DFT results

With r²SCAN+rVV10, we obtain for ordered In$_{2}$Se$_{2.5}$S$_{0.5}$ (I$\bar{4}$m2, #119) a compression modulus of 51 GPa.
With HSE06 hybrid DFT, we obtain for In$_{2}$Te$_{5}$ (I4/m, #87) a computed E$_{g}$ (direct) of 1.58 eV and a computed E$_{g}$^SOC of 1.46 eV.
Calculations on PrC₁₆Br₂ (Imma, #74) with r²SCAN+rVV10 (remark: 4f moments left out) yield a net spin moment of 0.00 μ_B/atom.
Calculations on SrHo$_{2}$Te$_{4}$ (Pnma, #62) with r²SCAN+rVV10 yield a V/N of 33.6 Å³/atom.
Calculations on the (100) surface of Ti2GaGeC (Pnma) with r2SCAN meta-GGA yield an E$_{surf}$ of 1.47 J/m2.
Calculations on In3Al7Sb10 (C222) with r²SCAN+rVV10 yield a V/N of 30.7 Å³/atom.
Calculations on YAl$_{2}$BO$_{6}$ (P2$_{1}$/c, #14) with HSE06 hybrid DFT yield a computed E$_{g}$ (direct) of 7.18 eV.
With r²SCAN+U, we obtain for LiCuO$_{2}$ (C2/c, #15) a dominant facet family's share of the equilibrium crystal shape (ECS) area of 41 % and a degree of flatness of the equilibrium particle shape of 2.22.
Calculations on Li$_{2}$CdSi$_{2}$Te$_{2}$Se$_{4}$ (Fdd2, #43) with r²SCANh yield a computed E$_{g}$ (direct) of 3.04 eV, a computed E$_{g}$^SOC of 2.77 eV, a D$_{calc}$ of 4.26 g/cm³ and an E$_{hull}$ (compound itself excluded from the hull) of 30 meV per atom.
With a learned potential, on a structure that the potential relaxed and DFT didn't, we obtain for La$_{4}$Si$_{3}$ (I$\bar{4}$3d, #220) a volume after relaxation with a machine-learning interatomic potential instead of DFT of 28.47 Å³/atom, a formation energy from a machine-learning potential on its own relaxed structure without DFT relaxation of -0.694 eV/atom and an energy relative to competing phases from a machine-learning potential, on a geometry optimized with the potential but not with DFT of 10 meV per atom.
With r2SCAN meta-GGA, we obtain for ScPd$_{2}$Al (I4/mmm, #139) a V/N of 16.0 Å³/atom.
Calculations on a (114)-oriented surface of ScPd$_{7}$ (I4/mmm, #139) with r2SCAN meta-GGA yield an E$_{surf}$ of 1.57 J/m2.
With r2SCAN meta-GGA, we obtain for Ti$_{4}$NiCd$_{4}$ (I4/mmm, #139) (remark: the magnetic order is undecided) a maximum local magnetic moment of 0.26 μ_B, a magnetisation μ$_{0M}$ of 0.00 T, a spin polarization ratio at the Fermi energy (absolute value) of 0.00 % and an E(lowest non-FM order) − E(FM) of -1 meV per magnetic atom.
Calculations on NaCuAl$_{2}$S$_{4}$ (Pc, #7) with r2SCAN meta-GGA yield a formation energy of -1.16 eV/atom.
Calculations on ZrNb$_{2}$WMoO$_{13}$ (Pm, #6) with r2SCAN meta-GGA yield a computed E$_{g}$ (direct) of 0.55 eV.
Calculations on Hf$_{5}$Sb$_{3}$ (I4/mcm, #140) with r2SCAN meta-GGA yield a modulus of rigidity (G) of 68 GPa and a modulus of elasticity of 174 GPa.
Calculations on Ge3TeO9 (P21/c) with r2SCAN meta-GGA yield a net spin moment of 0.00 μ_B/atom.
With r2SCAN meta-GGA, we obtain for Zr$_{20}$Co$_{6}$As$_{21}$ (P$\bar{3}$m1, #164) a D$_{calc}$ of 7.02 g/cm³, an E$_{hull}$ (compound itself excluded from the hull) of 46 meV per atom, a cohesive energy E$_{c}$ of 5.40 eV/atom and a total DOS at the Fermi energy of 0.22 per eV per atom.
With r²SCAN+U, we obtain for Mn$_{2}$GeO$_{4}$ (Pbam, #55) a compression modulus of 183 GPa. Measurements on Mn2GeO4 (olivine, Pnma) find a bulk modulus of 123 GPa (powder, 300 K, high-pressure synchrotron x-ray diffraction).
With r²SCAN+rVV10, we obtain for a (213)-oriented surface of Rh$_{5}$CuIn$_{6}$ (Pmmn, #59) an E$_{surf}$ of 1.40 J/m2.
Calculations on Te$_{2}$Se (P6$_{3}$mc, #186) with HSE06 hybrid DFT yield a computed E$_{g}$ (direct) of 0.85 eV and a computed E$_{g}$^SOC of 0.41 eV.
Calculations on W$_{3}$TeS$_{5}$ (Cmc2$_{1}$, #36) with r²SCAN+rVV10 yield a modulus of rigidity (G) of 38 GPa and a modulus of elasticity of 92 GPa.
With r2SCAN meta-GGA, we obtain for Hf$_{3}$V$_{2}$Si$_{3}$ (P6$_{3}$/mcm, #193) a modulus of rigidity (G) of 104 GPa and a modulus of elasticity of 255 GPa.
With r2SCAN meta-GGA, we obtain for Lu$_{5}$Co$_{4}$Ge$_{10}$ (P4/mbm, #127) a D$_{calc}$ of 9.46 g/cm³, an E$_{hull}$ (compound itself excluded from the hull) of -21 meV per atom, a cohesive energy E$_{c}$ of 4.76 eV/atom and a total DOS at the Fermi energy of 0.43 per eV per atom.